Relaxed structures from a DFT study of Ti on Sb's site in Sb2Se3 (Pnma)

They can include metastable forms and reference structures, such as a clean host or a free molecule. Learned potentials proposed many of the starting structures, and made any amorphous part.

A periodic cell (23 Sb, 36 Se and 1 Ti atoms, atomic moments summing to 0.9 μB), relaxed in DD-RSH-CAM with forces of up to 0.17 eV/Å left:
60
Lattice="0 0 -11.609 0 -11.9659 0 -12.0115 0 0" pbc="T T T"
Sb -4.3 -8.939 -11.193
Sb -4.379 -4.949 -11.192
Sb -4.325 -0.971 -11.184
Se -10.459 -9.018 -10.919
Se -10.497 -5.025 -10.921
Se -10.488 -1.048 -10.916
Se -6.707 -9.11 -10.325
Se -6.729 -0.843 -10.32
Se -6.655 -4.991 -10.098
Sb -11.611 -11.006 -9.625
Sb -11.601 -7.019 -9.603
Sb -11.627 -3.039 -9.599
Se -3.534 -10.958 -9.419
Se -3.561 -7.024 -9.421
Se -3.592 -2.925 -9.408
Se -9.571 -10.985 -7.992
Se -9.548 -7 -8.005
Se -9.564 -3.009 -8.009
Sb -5.569 -10.943 -7.776
Sb -5.61 -6.961 -7.8
Sb -5.637 -2.973 -7.778
Se -0.641 -4.991 -7.261
Se -0.646 -8.974 -7.241
Se -0.649 -0.995 -7.243
Se -4.478 -8.953 -6.459
Se -4.498 -4.959 -6.528
Se -4.495 -0.97 -6.454
Sb -10.323 -8.995 -6.24
Sb -10.323 -5.009 -6.246
Sb -10.326 -1.033 -6.24
Sb -1.688 -6.973 -5.357
Sb -1.691 -2.956 -5.356
Sb -1.69 -10.944 -5.347
Se -7.551 -10.989 -5.122
Se -7.558 -7.008 -5.133
Se -7.581 -2.993 -5.132
Se -11.374 -3.011 -4.351
Se -11.369 -10.973 -4.342
Se -11.378 -6.968 -4.341
Sb -6.459 -9.008 -3.774
Sb -6.526 -5 -3.769
Sb -6.468 -1.003 -3.779
Se -2.438 -8.957 -3.583
Se -2.481 -4.972 -3.595
Se -2.434 -0.986 -3.587
Se -8.557 -4.985 -2.189
Se -8.423 -9.105 -2.063
Sb -0.364 -8.932 -2.009
Sb -0.436 -4.955 -1.996
Sb -0.367 -0.973 -1.997
Se -8.428 -0.886 -2.049
Se -5.127 -10.958 -1.706
Se -5.4 -6.957 -1.447
Se -5.404 -3.009 -1.448
Se -1.438 -10.932 -0.662
Se -1.519 -6.964 -0.667
Se -1.526 -2.939 -0.666
Ti -7.239 -10.968 -0.571
Sb -7.731 -7.046 -0.418
Sb -7.742 -2.95 -0.434

A periodic cell (23 Sb, 36 Se and 1 Ti atoms, charge -3), relaxed in DD-RSH-CAM:
60
Lattice="0 0 -11.609 0 -11.9659 0 -12.0115 0 0" pbc="T T T"
Sb -4.485 -4.88 -11.425
Sb -3.688 -0.817 -11.083
Se -10.637 -8.959 -11.042
Sb -3.654 -8.907 -11.032
Se -10.63 -1.021 -11.019
Se -10.61 -5.033 -10.942
Se -6.954 -9.21 -10.265
Se -6.81 -0.711 -10.291
Se -6.62 -4.989 -10.092
Sb -11.791 -11.056 -9.706
Sb -11.734 -7.015 -9.575
Sb -11.691 -3.067 -9.528
Se -3.46 -2.873 -9.406
Se -3.369 -10.905 -9.276
Se -3.357 -7.017 -9.3
Se -9.656 -11.009 -8.137
Se -9.589 -7.083 -8.113
Se -9.539 -2.97 -8.126
Sb -5.663 -10.919 -7.853
Sb -5.536 -6.962 -7.896
Sb -5.598 -2.927 -7.913
Se -0.591 -4.987 -7.428
Se -0.69 -8.998 -7.28
Se -0.665 -1.001 -7.314
Se -4.527 -4.931 -6.595
Se -4.587 -0.913 -6.483
Se -4.566 -8.989 -6.448
Sb -10.342 -9.085 -6.333
Sb -10.341 -5.096 -6.269
Sb -10.323 -1.08 -6.336
Sb -1.669 -10.902 -5.321
Sb -1.713 -6.986 -5.316
Sb -1.694 -2.929 -5.338
Se -7.632 -10.966 -5.096
Se -7.608 -2.908 -5.122
Se -7.609 -7.024 -5.025
Se -11.321 -6.952 -4.481
Se -11.319 -3.058 -4.489
Se -11.33 -10.988 -4.393
Sb -6.505 -0.981 -3.827
Sb -6.493 -9.042 -3.72
Se -2.371 -8.901 -3.596
Sb -6.609 -5.011 -3.592
Se -2.407 -4.968 -3.587
Se -2.383 -1.026 -3.602
Se -8.614 -4.858 -2.079
Se -8.423 -9.218 -1.954
Se -8.392 -0.77 -1.95
Sb -0.366 -4.954 -1.875
Sb -0.241 -8.813 -1.775
Sb -0.317 -1.071 -1.835
Se -5.173 -10.928 -1.547
Se -5.442 -6.926 -1.469
Se -5.392 -2.958 -1.424
Se -1.515 -10.961 -0.657
Se -1.628 -6.978 -0.636
Se -1.603 -2.964 -0.644
Ti -7.187 -10.968 -0.408
Sb -7.689 -7.251 -0.259
Sb -7.72 -2.782 -0.33

A periodic cell (24 Sb and 36 Se atoms), relaxed in DD-RSH-CAM with forces of up to 0.11 eV/Å left:
60
Lattice="0 0 -11.609 0 -11.9659 0 -12.0115 0 0" pbc="T T T"
Sb -4.298 -8.916 -11.166
Sb -4.328 -4.929 -11.225
Sb -4.305 -0.948 -11.155
Se -10.475 -1.03 -10.952
Se -10.469 -9.007 -10.946
Se -10.471 -5.016 -10.931
Se -6.635 -8.967 -10.151
Se -6.617 -4.967 -10.126
Se -6.625 -0.969 -10.141
Sb -11.562 -10.999 -9.618
Sb -11.572 -7.01 -9.6
Sb -11.572 -3.025 -9.597
Se -3.495 -10.936 -9.408
Se -3.489 -6.979 -9.428
Se -3.495 -2.932 -9.424
Se -9.523 -10.994 -8.015
Se -9.513 -7.011 -8.02
Se -9.51 -3.013 -8.022
Sb -5.527 -10.925 -7.79
Sb -5.531 -6.936 -7.818
Sb -5.538 -2.951 -7.816
Se -0.598 -8.986 -7.27
Se -0.597 -4.992 -7.284
Se -0.601 -0.994 -7.261
Se -4.448 -8.929 -6.46
Se -4.437 -4.942 -6.489
Se -4.448 -0.951 -6.465
Sb -10.283 -9.034 -6.247
Sb -10.289 -5.056 -6.242
Sb -10.282 -1.077 -6.25
Sb -1.653 -10.943 -5.398
Sb -1.66 -6.972 -5.381
Sb -1.66 -2.958 -5.387
Se -7.528 -10.98 -5.116
Se -7.526 -6.989 -5.144
Se -7.524 -3.001 -5.15
Se -11.342 -10.976 -4.367
Se -11.337 -6.971 -4.375
Se -11.341 -3.005 -4.375
Sb -6.435 -8.986 -3.776
Sb -6.446 -4.994 -3.822
Sb -6.428 -1.004 -3.787
Se -2.44 -8.954 -3.621
Se -2.429 -4.975 -3.629
Se -2.425 -0.982 -3.626
Se -8.493 -8.951 -2.185
Se -8.482 -4.98 -2.191
Se -8.497 -1.019 -2.198
Sb -0.382 -8.945 -2.01
Sb -0.402 -4.959 -2.008
Sb -0.385 -0.972 -2.012
Se -5.372 -10.951 -1.493
Se -5.36 -6.955 -1.443
Se -5.357 -2.986 -1.447
Se -1.516 -10.937 -0.703
Se -1.512 -6.951 -0.688
Se -1.517 -2.958 -0.691
Sb -7.667 -10.992 -0.417
Sb -7.69 -7.001 -0.414
Sb -7.703 -3.008 -0.446

A periodic cell (23 Sb, 36 Se and 1 Ti atoms, charge -2, atomic moments summing to 0.9 μB), relaxed in HSE06:
60
Lattice="0 0 -11.609 0 -11.9659 0 -12.0115 0 0" pbc="T T T"
Sb -4.398 -0.754 -11.418
Sb -4.302 -8.84 -11.31
Sb -4.335 -4.786 -11.187
Se -10.479 -1.431 -10.96
Se -10.536 -5.374 -10.861
Se -6.797 -0.754 -10.372
Se -6.683 -8.996 -10.331
Se -6.644 -4.898 -10.089
Sb -11.698 -3.331 -9.737
Sb -11.474 -10.377 -9.639
Se -3.546 -10.882 -9.519
Se -3.528 -6.919 -9.483
Se -3.585 -2.814 -9.458
Sb -11.806 -7.359 -9.31
Se -9.652 -3.104 -7.969
Sb -5.581 -10.857 -7.851
Se -9.547 -10.839 -7.923
Se -9.631 -7.115 -7.91
Sb -5.627 -6.859 -7.911
Sb -5.63 -2.902 -7.86
Se -0.744 -1.036 -7.179
Se -0.721 -5.06 -7.084
Se -0.668 -8.981 -6.995
Se -4.43 -8.878 -6.56
Se -4.509 -4.88 -6.537
Se -4.48 -0.879 -6.489
Sb -10.418 -1.106 -6.207
Sb -10.364 -5.003 -6.148
Sb -10.273 -9.042 -6.048
Sb -1.754 -7.003 -5.26
Sb -1.79 -11.169 -5.199
Se -7.481 -10.898 -5.161
Se -7.481 -6.944 -5.239
Sb -1.786 -2.993 -5.225
Se -7.569 -2.884 -5.154
Se -11.372 -3.015 -4.297
Se -11.414 -11.07 -4.215
Se -11.464 -6.991 -4.116
Sb -6.27 -8.892 -3.911
Sb -6.497 -4.904 -3.804
Sb -6.397 -0.929 -3.767
Se -2.561 -9.053 -3.5
Se -2.505 -4.964 -3.425
Se -2.426 -1.082 -3.419
Se -8.333 -8.952 -2.31
Se -8.601 -4.942 -2.277
Sb -0.406 -9.091 -2.079
Se -8.478 -0.787 -2.129
Sb -0.367 -5.092 -1.888
Se -5.324 -10.856 -1.604
Sb -0.139 -1.062 -1.585
Se -5.385 -6.846 -1.53
Se -5.431 -2.924 -1.533
Se -1.482 -7.093 -0.596
Sb -7.777 -6.972 -0.578
Se -1.486 -11.017 -0.547
Ti -7.617 -10.814 -0.477
Se -1.546 -3.036 -0.536
Sb -7.832 -2.784 -0.449
Se -9.955 -9.946 -0.044

A periodic cell (23 Sb, 36 Se and 1 Ti atoms, charge -2, atomic moments summing to 0.9 μB), relaxed in DD-RSH-CAM:
60
Lattice="0 0 -11.609 0 -11.9659 0 -12.0115 0 0" pbc="T T T"
Sb -4.455 -0.742 -11.429
Sb -4.329 -8.821 -11.31
Sb -4.357 -4.774 -11.166
Se -10.501 -1.464 -10.975
Se -10.531 -5.38 -10.83
Se -6.821 -0.76 -10.388
Se -6.679 -8.972 -10.338
Se -6.636 -4.911 -10.084
Sb -11.678 -3.344 -9.739
Sb -11.416 -10.291 -9.623
Se -3.569 -10.889 -9.546
Se -3.523 -6.926 -9.491
Se -3.593 -2.814 -9.471
Sb -11.776 -7.347 -9.274
Se -9.669 -3.112 -7.964
Sb -5.54 -10.871 -7.856
Se -9.555 -10.804 -7.913
Se -9.638 -7.114 -7.883
Sb -5.583 -6.862 -7.915
Sb -5.592 -2.915 -7.861
Se -0.756 -1.032 -7.153
Se -0.725 -5.061 -7.062
Se -0.665 -8.97 -6.983
Se -4.424 -8.894 -6.574
Se -4.496 -4.886 -6.55
Se -4.47 -0.891 -6.507
Sb -10.447 -1.117 -6.208
Sb -10.386 -4.99 -6.15
Sb -10.296 -9.035 -6.042
Sb -1.726 -6.997 -5.257
Sb -1.767 -11.191 -5.171
Se -7.47 -6.947 -5.239
Sb -1.77 -2.993 -5.198
Se -7.49 -10.915 -5.139
Se -7.576 -2.904 -5.143
Se -11.359 -3.007 -4.325
Se -11.404 -11.073 -4.232
Se -11.464 -6.988 -4.119
Sb -6.315 -8.896 -3.928
Sb -6.526 -4.917 -3.798
Sb -6.443 -0.955 -3.775
Se -2.555 -9.057 -3.513
Se -2.484 -4.949 -3.427
Se -2.399 -1.097 -3.415
Se -8.337 -8.922 -2.311
Se -8.589 -4.96 -2.278
Sb -0.444 -9.09 -2.083
Se -8.477 -0.814 -2.133
Sb -0.388 -5.091 -1.882
Se -5.32 -10.853 -1.603
Sb -0.151 -1.063 -1.556
Se -5.371 -6.845 -1.524
Se -5.435 -2.928 -1.525
Se -1.496 -11.03 -0.569
Se -1.48 -7.09 -0.617
Sb -7.739 -6.969 -0.585
Se -1.549 -3.036 -0.552
Ti -7.623 -10.791 -0.495
Sb -7.807 -2.779 -0.462
Se -9.955 -9.929 -0.06

A periodic cell (23 Sb, 36 Se and 1 Ti atoms, charge -1), relaxed in DD-RSH-CAM:
60
Lattice="0 0 -11.609 0 -11.9659 0 -12.0115 0 0" pbc="T T T"
Sb -4.431 -4.773 -11.282
Sb -4.438 -0.752 -11.309
Sb -4.281 -8.811 -11.228
Se -10.5 -1.51 -11.016
Se -10.52 -5.415 -10.862
Se -6.704 -9.022 -10.395
Se -6.865 -0.682 -10.408
Se -6.713 -4.92 -10.176
Sb -11.668 -3.36 -9.769
Sb -11.354 -10.341 -9.639
Se -3.58 -10.869 -9.481
Se -3.578 -6.92 -9.479
Se -3.678 -2.779 -9.495
Sb -11.739 -7.361 -9.326
Se -9.677 -3.125 -7.969
Se -9.53 -10.841 -7.885
Se -9.629 -7.12 -7.888
Sb -5.619 -6.869 -7.867
Sb -5.586 -10.857 -7.787
Sb -5.648 -2.876 -7.829
Se -0.755 -1.039 -7.172
Se -0.736 -5.063 -7.07
Se -0.66 -9.006 -7.009
Se -4.429 -8.868 -6.559
Se -4.513 -4.859 -6.577
Se -4.485 -0.894 -6.496
Sb -10.392 -5.001 -6.165
Sb -10.444 -1.122 -6.231
Sb -10.308 -9.032 -6.05
Sb -1.725 -6.998 -5.275
Sb -1.747 -11.172 -5.177
Se -7.444 -10.894 -5.156
Se -7.475 -6.933 -5.177
Sb -1.747 -2.981 -5.237
Se -7.577 -2.878 -5.105
Se -11.365 -3.028 -4.321
Se -11.402 -11.075 -4.227
Se -11.473 -6.997 -4.134
Sb -6.273 -8.892 -3.898
Sb -6.498 -4.894 -3.775
Sb -6.409 -0.918 -3.769
Se -2.54 -9.063 -3.517
Se -2.504 -4.968 -3.471
Se -2.423 -1.091 -3.421
Se -8.272 -9 -2.259
Se -8.575 -4.92 -2.233
Sb -0.452 -9.076 -2.071
Se -8.416 -0.729 -2.096
Sb -0.438 -5.087 -1.904
Se -5.321 -10.831 -1.618
Sb -0.229 -1.072 -1.649
Se -5.377 -6.834 -1.501
Se -5.42 -2.913 -1.511
Se -1.506 -7.094 -0.607
Se -1.582 -3.052 -0.559
Se -1.466 -11.025 -0.546
Ti -7.493 -10.785 -0.5
Sb -7.736 -6.922 -0.524
Sb -7.827 -2.805 -0.476
Se -9.839 -10.048 -0.062
